Simulation summary

At the DFT-PBE level, trigonal Al2AsBi (space group P3m1, trigonal) (remark: doubtful) shows a shear modulus (Hill average) of 25.13 GPa, a Young's modulus (Hill average) of 64.50 GPa, an elastic constant C11 of 83.70 GPa, an elastic constant C12 of 39.54 GPa, an elastic constant C13 of 23.33 GPa and an elastic constant C33 of 106.6 GPa.

According to MACE-MPA-0 (machine-learned potential), monoclinic MgZn5O6 (magnesium zinc oxide) (space group Cm, monoclinic) (+1.6% (001) biaxial strain) has an energy relative to the unstrained cell of 4.002 meV/atom and a mean in-plane stress, positive in tension of 3.161 GPa.

According to revTPSS, hexagonal TaPbS2 (tantalum lead sulfide) (space group P63/mmc, hexagonal) (remark: doubtful: it includes the strain energy of another functional's geometry) has an energy of formation of -0.87 eV/atom.

According to DFT (LDA), rhombohedral Zn2SSe (space group R3m, rhombohedral) (remark: doubtful: it includes the strain energy of another functional's geometry) has an energy relative to the P3m1 structure of -3.76 meV/atom.

According to PET-OMat-S (machine-learned potential), rhombohedral AlInGa2S6 (aluminum indium gallium sulfide) (space group R3, rhombohedral) (-1.2% (0001) biaxial strain) has a volume of 19.2 Å³/atom.

At the DFT-PBE level, cubic ZnAg2Ge (zinc silver germanide) (space group Fm-3m, cubic) (at the lattice parameters of LiAg2Ge) shows a density of states within about 0.2 eV of the Fermi level of 0.312 states/eV per atom, a mean Fermi velocity of 9.686 10⁵ m/s, a Drude plasma energy (mean over directions) of 6.745 eV and a resistivity times mean free path, ρλ (mean over directions) of 10.41 10⁻¹⁶ Ω m².

At the DFT-PBE level, hexagonal MnS (manganese sulfide) (space group P63/mmc, hexagonal) shows a density of states at the Fermi level of 0.029 states/eV per atom and a largest spin moment on one atom of 3.935 μB. Measurements on MnS (α, Fm-3m) find an ordered moment of 5 μB (for Mn, low temperature, neutron diffraction).

According to SevenNet-l3i5+D3(BJ) (machine-learned potential), monoclinic HfTiI8 (hafnium titanium iodide) (space group P2, monoclinic) has an energy of formation of -1.14 eV/atom.

According to WC, trigonal MgZn3O4 (magnesium zinc oxide) (space group P3m1, trigonal) (uniaxial strain ∥ [1-100]: -0.8%) has a computed smallest direct gap of 1.327 eV. Experimentally, MgZn3O4 (alloy, P63mc) has a band gap of 3.83 eV (film, optical absorption).

According to DFT-PBEsol, orthorhombic BaCl2 (space group Pnma, orthorhombic) (remark: without LO-TO splitting) has a top optical phonon of 205 cm-1.

According to AM05, HfTi5N6 (space group C2/m) (-0.8% uniaxial strain along [100]) has a computed band gap of 0.00 eV.

At the DFT-PBE level, tetragonal SrPbTi2O6 (strontium lead titanium oxide) (space group I-42m, tetragonal) shows a lattice constant a of 5.586 Å, a lattice constant c of 7.927 Å, a density of 6.533 g/cm³, a mean distance to the nearest neighbour of 2.124 Å, a shortest distance from Ti to its first shell of neighbours of 1.980 Å and a longest distance from Ti to its first shell of neighbours of 1.982 Å.